DFT results

formula  space group  case  method  result  experiment
CsTaTe3  P63/mmc  -  DFT-r2SCAN  volume 37 Å³/atom  -
CrNiLi2O4  Imma, #74  -  DFT-r2SCAN  spin polarisation of a current along its best direction 0.0 %; largest altermagnetic splitting 0.00 eV; mean altermagnetic splitting 0.000 eV; lead of the best altermagnetic order over the best other -18.3 meV per magnetic atom  -
Hg9Ce2Li3  P-4m2, #115  -  DFT-PBE  net magnetic moment 0.0 μB/atom  -
MoO2  Pnma, #62  -  r2SCAN+U  formation energy -1.9 eV/atom  MoO2 (P21/c): formation enthalpy -588.9 kJ/mol (298 K)
CuCoMnF6  Pc  -  r2SCAN+U  density 4.49 g/cm³  -
CaBi2Cl2  P-3m1  -  r2SCAN+rVV10  density 5.47 g/cm³; energy above competing phases 64 meV/atom; cohesive energy 3.61 eV/atom  -
Nb3SeCl7  P3m1, #156  -  r2SCAN+rVV10  density 3.99 g/cm³; energy above competing phases -54 meV/atom; cohesive energy 4.54 eV/atom  -
SrCd2I6  P-31m  -  DFT-HSE06  computed band gap 3.3 eV  -
Pb2Hg2AuRb3  C2/m, #12  -  r2SCAN+rVV10  shear modulus 8 GPa; Young's modulus 21 GPa  -
Si9Sb  P-3m1, #164  -  r2SCAN+rVV10  volume 22 Å³/atom  -
LiMnF4  I41md  -  DFT-r2SCAN  largest atomic moment 3.25 μB; magnetisation 0.70 T; lead of parallel spins over the best other order 4 meV per magnetic atom  -
CuKCl2  I-42d, #122  -  DFT-PBE  volume 26 Å³/atom  -
Eu3Pd2  R-3  -  DFT-r2SCAN  density 8.04 g/cm³; cohesive energy 3.58 eV/atom; states at Fermi level 0.76 per eV per atom  -
SnGaEuH  P3m1, #156  -  DFT-r2SCAN  volume 21 Å³/atom  -
Nb2NaO4  F-43m, #216  -  DFT-r2SCAN  formation energy -2.4 eV/atom  -
NiVP  P-62m, #189  -  DFT-r2SCAN  bulk modulus 201 GPa  -
LuCr2Si2  I4/mmm  no spin  DFT-r2SCAN  volume 15 Å³/atom  -
Au2Gd  Fddd, #70  -  DFT-r2SCAN  volume 22 Å³/atom  -
Mn2O4H  Pc, #7  -  r2SCAN+U  density 4.77 g/cm³; energy above competing phases 24 meV/atom; states at Fermi level 0.02 per eV per atom  -
BiRb3Cl6  Fm-3m, #225  -  r2SCAN+rVV10  computed band gap 4.4 eV  -
TaHfSrTlO6  R3, #146  -  DFT-r2SCAN  volume 14 Å³/atom  -
FeKRb2F6  Fm-3m, #225  -  DFT-r2SCAN  volume 17 Å³/atom  volume 17.44 Å³/atom (293 K, diffraction)
Ba7O12  Cmcm, #63  -  DFT-r2SCAN  volume 18 Å³/atom  -
MgMnSiO4  Pnma  -  r2SCAN+U  bulk modulus 129 GPa  -
Cs4CuO3  C2/m  -  DFT-r2SCAN  volume 28 Å³/atom  -
NbPd3Hg2Se6  P-3m1, #164  -  DFT-r2SCAN  net magnetic moment 0.0 μB/atom  -
Ti3B2  P4/mbm, #127  -  DFT-r2SCAN  volume 12 Å³/atom  -
Co4NaSe4  Cmmm, #65  -  DFT-r2SCAN  density 5.02 g/cm³; energy above competing phases 70 meV/atom; cohesive energy 3.73 eV/atom; states at Fermi level 0.40 per eV per atom  -
Rb4OI2  I4/mmm, #139  -  DFT-PBE  volume 42 Å³/atom  -
CrSbO4  I41md, #109  -  DFT-r2SCAN  computed least direct gap 1.66 eV  -
OsNi2Re  Pmmn, #59  -  DFT-r2SCAN  shear modulus 114 GPa; Young's modulus 305 GPa  -
MgAuIn  P-62m  -  DFT-r2SCAN  shear modulus 25.9 GPa; Young's modulus 70 GPa  -